Calculated properties

According to MACE-MPA-0 (machine-learned potential), BaCr₂O₅ in Pmmn (+1.5% axial strain in the [001] direction) has a cell volume per atom of 15 Å^3/atom.

Experiment gives Al2O3 (R-3c) a volume of 8.47 Å³/atom (diffraction). At the rigid-ion Morse (force field) level, CaIrO3-type Al2O3 in Cmcm shows a cell volume per atom of 8 Å^3/atom.

According to PET-OMat-S (machine-learned potential), Ta₂WRu₄Co in C2/m has a cell volume per atom of 15 Å^3/atom.

At the PET-OMAD-S (machine-learned potential) level, TiW₇ in P4/mmm shows a cell volume per atom of 16 Å^3/atom.

According to PET-OMAD-S (machine-learned potential), Ir₄Rh₄Zn₄MgAl₃ in P-42m has a cell volume per atom of 13 Å^3/atom.

At the DFT-PBEsol level, Mg3N2 in P-3m1 shows a cell volume per atom of 12 Å^3/atom.

At the hybrid DFT (HSE06) level, Sr₂PbS₃ in Immm shows a cell volume per atom of 27 Å^3/atom.

According to PET-OMat-S (machine-learned potential), BaSrZn₆In in P-3m1 (P-3m1 site ordering, fraction of unlike pairs = 0%) has a cell volume per atom of 23 Å^3/atom.

At the DFT (LDA) level, AlSn in P-6m2 shows a cell volume per atom of 22 Å^3/atom.

According to SevenNet-l3i5 (machine-learned potential), Sc₃Co₂Ag₃ in P-62m has a cell volume per atom of 18 Å^3/atom.

At the r2SCAN+rVV10 level, CaOF in C2/m (biaxially strained by +3.6% in the (001) plane) shows a cell volume per atom of 13 Å^3/atom.

In experiments on MgH2 (P42/mnm), the volume is 10.27 Å³/atom (diffraction). According to DFT-PBEsol, gamma-MgH₂ has a cell volume per atom of 10 Å^3/atom.

At the PET-OMat-S (machine-learned potential) level, Mn₄CoAl₅ in P4/mmm (biaxially strained by +1% in the (001) plane) shows a cell volume per atom of 13 Å^3/atom.

At the PET-OMat-S (machine-learned potential) level, ordered CdSiP₀.₅As₁.₅ in P1 shows a cell volume per atom of 24 Å^3/atom.

According to r2SCAN+D3(BJ), Al₂B₄N₃As₃ in Amm2 has a cell volume per atom of 14 Å^3/atom.

Measurements on Cs2UO2Cl4 (C2/m) find a volume of 28.58 Å³/atom (100 K, diffraction). At the SevenNet-0+D3(BJ) (machine-learned potential) level, Cs₂UO₂Cl₄ in C2/m shows a cell volume per atom of 29 Å^3/atom.